compound  space group  system  method  remark  volume [Å³ per atom]  experiment
Fe2Ni  I4/mmm  +1.6% biaxial strain in the (001) plane  MACE-MPA-0 (machine-learned potential)  -  11.7  -
hexagonal CuAl  No. 187  uniaxial strain ∥ [0001]: -1.5%  EAM (force field)  -  12.7  unstrained CuAl (C2/m): volume 14.03 Å³/atom (diffraction)
tetragonal NbTiO₄  No. 123  -  PBEsol  -  9.6  -
wurtzite CdS  P63mc  -  MACE-MPA-0 (machine-learned potential)  -  26.3  volume 25.12 Å³/atom (diffraction)
Nb2WMoSe8  Pmm2  -  PBE+D3(BJ)  -  20.4  -
monoclinic ordered Ge₀.₅Si₂.₅N₄  No. 6  biaxial ε_∥ = -1.5%, (010) plane  PBEsol  -  10.5  -
tetragonal Fe₂CoNi₅  No. 123  -  PBEsol  -  10.6  -
tetragonal GeBiSbSe₄  No. 119  P = 1.5 GPa  r2SCAN  -  26.4  -
tetragonal RbInH₄  No. 119  -  MACE-MPA-0+D3(BJ) (machine-learned potential)  -  18.1  -
bcc Ag  -  -  WC  -  17.0  Ag (Fm-3m): volume 17.06 Å³/atom (diffraction)
Cr₂AlB₂ MAB phase  -  -  PBEsol  -  9.2  -
orthorhombic MgPbZr₂S₆  No. 25  biaxial ε_∥ = -1%, (100) plane  PBEsol  doubtful: the cells may differ in a second way, such as a distortion that only some of them made, so their differences needn't come from the stated change  26.8  -
monoclinic PtPd₂NiSi₄  No. 6  -  PBE  -  14.5  -
ZrTiMo2Si4  Pmm2  -  r2SCAN  -  15.7  -
tetragonal LaAlO₃  No. 140  uniaxial strain ∥ [001]: +1.5%  PET-MAD-S 1.6 (machine-learned potential)  -  10.9  unstrained LaAlO3 (Pm-3m): volume 11.08 Å³/atom (diffraction)
monoclinic ZrGeSiN₄  No. 6  -  PBE  -  13.5  -
orthorhombic NiFe  No. 69  uniaxial strain ∥ [100]: -2%  SevenNet-0 (machine-learned potential)  -  11.2  unstrained NiFe (P4/mmm): volume 11.49 Å³/atom (diffraction)
L12 PtNi3  Pm-3m  at 2 GPa  TPSS  -  11.8  -
CsCl-type RbBr  Pm-3m  -  MACE-MPA-0 (machine-learned potential)  -  36.7  RbBr (Fm-3m): volume 40.65 Å³/atom (diffraction)
rhombohedral GaAlS₃  No. 167  -  PBEsol  -  18.1  -
orthorhombic NbAg  No. 65  -  SCAN  -  17.4  -
rhombohedral In₂NP  No. 160  -  SevenNet-0 (machine-learned potential)  -  20.8  -
rhombohedral ZrNbO₄  No. 166  -  PBE  -  10.9  -
rhombohedral PbSi₄CGe₄  No. 160  -  PET-MAD-S 1.6 (machine-learned potential)  -  21.0  -